Calculated properties

Sn2CaBaO6 (Amm2, orthorhombic) by DFT (PBEsol) → ρ 6.227 g/cm3, average nearest-neighbour interatomic distance 2.146 Å, cell parameter a 8.137 Å, b-axis lattice constant 5.755 Å, cell parameter along the c axis 5.817 Å, avg. NN distance at the Sn site (6 neighbors) 2.045 Å
Si2N2O (Cmc21), -1.2% uniaxial strain along [100] by GLLB-SC → harmonic mean of the directional hole effective masses 3.114 mₑ
Si3C (R3m, rhombohedral), under uniaxial strain of -3% in the [0001] direction, other dimensions fixed by GFN1-xTB (tight binding) (remark: doubtful: it relaxed to a cell whose proportions differ from the given one's by over 8%; without LO-TO splitting) → highest Γ-point phonon frequency 686 cm-1
TiS2 (P-3m1) by PBE+D3(BJ) → atomic volume 18 A^3/atom; vs experimental value: volume = 18.96 Å³/atom (diffraction)
ScAlN2 (R-3m), +3.6% biaxial strain in the (10-10) plane, other dimensions held by MACE-MPA-0 (machine-learned potential) → energy difference ΔE with respect to the unstrained lattice 40.13 meV per atom, mean biaxial stress (tension positive) 16.43 GPa
NiPt (R-3m) by DFT (r2SCAN) → mean density of states in a window of roughly ±0.2 eV centred on EF 0.943 states/eV per atom, ⟨vF⟩ 4.320 10⁵ m/s, electron spin polarization in an energy window around EF -63.89 %, largest local magnetic moment (spin contribution) 0.894 μB; vs experimental value: Ni0.5Pt0.5 (alloy, Fm-3m): ordered moment = 0.28 μB (for Ni, magnetic diffuse neutron scattering)
Ge5Se2Te3 (R-3m, rhombohedral) by WC (remark: doubtful: the gap is so narrow that the bands may be inverted) → CBM effective mass 0.09 mₑ
NbZr3N4 (I4/mmm, tetragonal) by optB88-vdW (remark: doubtful: it includes the strain energy of another functional's geometry) → E_f -1.8 eV per atom
Ni2FeMn (I-4m2, tetragonal), +3.6% (001) biaxial strain, out-of-plane dimension fixed by MEAM (force field) (remark: not the ground state) → energy difference ΔE with respect to the unstrained lattice 31.29 meV per atom, mean biaxial stress (tension positive) 10.97 GPa
Pd3Pt3GeSi2 (Amm2, orthorhombic), biaxial ε∥ = +2.4%, (001) plane by PET-OMat-S (machine-learned potential) → atomic volume 15 A^3/atom
L11 CuPt, +2% (0001) biaxial strain, out-of-plane dimension fixed by BLYP (remark: doubtful) → energy difference ΔE with respect to the unstrained lattice 12.15 meV per atom
NbTi5 (Pmmm, orthorhombic), +2.4% (010) biaxial strain, out-of-plane dimension fixed by optB88-vdW (remark: doubtful) → energy difference ΔE with respect to the unstrained lattice 16.03 meV per atom
Al4PAs3 (Pmm2, orthorhombic), biaxial ε∥ = -1.6%, (001) plane by PBEsol+D3(BJ) → CBM effective mass 0.29 mₑ
MgKAs (P4/nmm, tetragonal) by PBEsol+D3(BJ) (remark: without LO-TO splitting) → highest Γ-point phonon frequency 317 cm-1
Rb2BiNbO6 (Fm-3m) by rSCAN → calculated lowest direct bandgap 0.481 eV
TiHfSr2O6 (I4/m, tetragonal) by DFT (PBEsol) → E_f -3.4 eV per atom
Ni2PtFe (P4mm, tetragonal) by vdW-DF → total magnetic moment per atom 1.1 μB per atom
RhRu5 (P-6m2, hexagonal) by DFT (LDA) → mean density of states in a window of roughly ±0.2 eV centred on EF 0.852 states/eV per atom
Al6TaTi (Cmmm, orthorhombic) by DFT (LDA) → E_f -0.4 eV per atom
Ca2NH (P-3m1), on the lattice of Ca2NF by HSE06@PBE → calculated energy gap 2.8 eV
InGaAsBi (Pmm2, orthorhombic) by r2SCAN+rVV10 → calculated energy gap 0.0 eV
Al3Zr10P3 (P-62m, hexagonal) by DFT (PBE) → mean density of states in a window of roughly ±0.4 eV centred on EF 0.599 states/eV per atom
ReSSe, nanosheet by PBE+SOC → mean density of states in a window of roughly ±0.2 eV centred on EF 0.618 states/eV per atom
orthorhombic BiNiO3 (Pnma) by DFT (LDA) → atomic volume 11 A^3/atom
cubic perovskite PTO, starting symmetry: Pmmm by SevenNet-0 (machine-learned potential) → energy per atom referenced to the I4/m structure 45.08 meV per atom
LiF (lithium fluoride), +1.6% uniaxial deformation along [001] by DFT (LDA) → calculated energy gap 9.6 eV; vs experimental value: unstrained LiF (Fm-3m): band gap = 14.2 eV
tetrataenite (NiFe), biaxial ε∥ = +1%, (001) plane by EAM (force field) → energy difference ΔE with respect to the unstrained lattice 0.982 meV per atom, mean biaxial stress (tension positive) 1.452 GPa
Ni4Pt2FeCo (Pmmm, orthorhombic) by DFT (PBE) → total magnetic moment per atom 1.0 μB per atom
V2Nb2TaN5 (R3m, rhombohedral), at a pressure of 8 GPa by DFT (PBE) → atomic volume 10 A^3/atom
Sb2TiAlO6 (Pmm2, orthorhombic), at a pressure of 7.5 GPa by PET-OMat-S (machine-learned potential) → atomic volume 12 A^3/atom
Ni3Co4Fe7 (P4mm, tetragonal) by DFT (PBEsol) → E_f 0.0 eV per atom
NiPtGeSi (Pm, monoclinic), at a pressure of 2.5 GPa by PET-OMAD-S (machine-learned potential) → atomic volume 14 A^3/atom